{"formula": "GeMo2O6", "sg": "Pbcn", "xc": "r2SCAN", "formation energy from the elements [eV per atom]": -1.95}
{"formula": "Y₂MnRh₅B₂ (yttrium manganese rhodium boride)", "sg": "P4/mbm", "xc": "r2SCAN", "formation energy from the elements [eV per atom]": -0.78}
{"formula": "Cs₁₆W₇O₂₉ (cesium tungsten oxide)", "sg": "P1", "xc": "r2SCAN", "formation energy from the elements [eV per atom]": -2.30}
{"formula": "Ba₄CoNb₃O₁₂ (barium cobalt niobium oxide)", "sg": "R3̄m", "xc": "r2SCAN", "formation energy from the elements [eV per atom]": -3.00}
{"formula": "MgAl₂SnO₆ (magnesium aluminum tin oxide)", "sg": "R3", "xc": "r2SCAN", "formation energy from the elements [eV per atom]": -2.77}
{"formula": "PbV2O7", "sg": "P21", "xc": "r2SCAN+U", "formation energy from the elements [eV per atom]": -1.91}
{"formula": "K₂AlBrCl₄", "sg": "Pbcm", "xc": "r2SCAN+rVV10", "formation energy from the elements [eV per atom]": -2.01}
{"formula": "Ba₃Ti₂O₇ (barium titanium oxide)", "sg": "I4/mmm", "case": "nonmagnetic calculation", "xc": "r2SCAN", "formation energy from the elements [eV per atom]": -3.34}
{"formula": "Mg₂NCl", "sg": "R3̄m", "xc": "r2SCAN", "formation energy from the elements [eV per atom]": -1.38}
{"formula": "Ir₄Ge₃Sb₆Se₃", "sg": "R3̄", "xc": "r2SCAN+rVV10", "formation energy from the elements [eV per atom]": -0.40}
{"formula": "BaCa₂Ru₄Si₄ (barium calcium ruthenium silicide)", "sg": "I4mm", "xc": "r2SCAN", "formation energy from the elements [eV per atom]": -0.71}
{"formula": "Cu₃Ga₄Al₇O₁₈ (copper gallium aluminum oxide)", "sg": "C2/m", "xc": "r2SCAN", "formation energy from the elements [eV per atom]": -2.50}
{"formula": "TaW₂Mo₂ intermetallic", "sg": "P4/mmm", "case": "nonmagnetic calculation", "xc": "r2SCAN", "formation energy from the elements [eV per atom]": -0.12}
{"formula": "TiSi₃₁C₃₂", "sg": "P4̄3m", "xc": "r2SCAN+rVV10", "formation energy from the elements [eV per atom]": -0.31}
{"formula": "Ru₅Si₄ (ruthenium silicide)", "sg": "Pnma", "xc": "r2SCAN", "formation energy from the elements [eV per atom]": -0.58}
{"formula": "Nb₃Ni₂Si (niobium nickel silicide)", "sg": "Fd3̄m", "xc": "r2SCAN", "formation energy from the elements [eV per atom]": -0.42}
{"formula": "Al₂TeO₆", "sg": "P321", "xc": "HSE06", "formation energy from the elements [eV per atom]": -2.16}
{"formula": "Ag8Mn7PoF48", "sg": "P1", "xc": "r2SCAN+U", "formation energy from the elements [eV per atom]": -2.06}
{"formula": "Ag₅ZnBeAl₅Te₁₂", "sg": "C2", "xc": "HSEsol", "formation energy from the elements [eV per atom]": -0.46}
{"formula": "MnHfO₃ (manganese hafnium oxide)", "sg": "R3̄", "xc": "r2SCAN+U", "formation energy from the elements [eV per atom]": -3.10}
{"formula": "ZrTaBe₂Si₂ (zirconium tantalum beryllium silicide)", "sg": "P3̄m1", "xc": "r2SCAN", "formation energy from the elements [eV per atom]": -0.54}
{"formula": "Zr2(CN2)N2", "sg": "P-3m1", "xc": "HSE06", "formation energy from the elements [eV per atom]": -1.17}
{"formula": "Mg₅Sn₃P₆Te₂", "sg": "I4̄3m", "xc": "r2SCAN+rVV10", "formation energy from the elements [eV per atom]": -0.53}
{"formula": "Na2Mg5B4N8", "sg": "C222", "xc": "r2SCAN", "formation energy from the elements [eV per atom]": -0.99}
{"formula": "WMoO6", "sg": "R3", "xc": "r2SCAN", "formation energy from the elements [eV per atom]": -2.17}
{"formula": "Ac2TeSe2", "sg": "I-42d", "xc": "r2SCAN", "formation energy from the elements [eV per atom]": -2.21}
{"formula": "U₃Hf₆P₁₀ (uranium hafnium phosphide)", "sg": "P1", "xc": "r2SCAN", "formation energy from the elements [eV per atom]": -1.32}
{"formula": "ZrSn₃O₈ (zirconium tin oxide)", "sg": "P2₁2₁2", "xc": "r2SCAN", "formation energy from the elements [eV per atom]": -2.30}
{"formula": "Cd2Zn2PSeSBr", "sg": "Pc", "xc": "r2SCAN", "formation energy from the elements [eV per atom]": -0.68}
{"formula": "SrWO₄ (strontium tungsten oxide)", "sg": "P4/nbm", "xc": "r2SCAN", "formation energy from the elements [eV per atom]": -2.84, "observed": "SrWO4 (I41/a): formation enthalpy = -1639 kJ/mol (298 K, Barin's thermochemical tables)"}
{"formula": "CsBa₂Ac₈Al₇Ti₂Ta₂O₃₄", "sg": "P4/mmm", "xc": "r2SCAN", "formation energy from the elements [eV per atom]": -3.49}
{"formula": "TiSn₅O₁₂ (titanium tin oxide)", "sg": "P2/c", "xc": "r2SCAN+rVV10", "formation energy from the elements [eV per atom]": -2.17}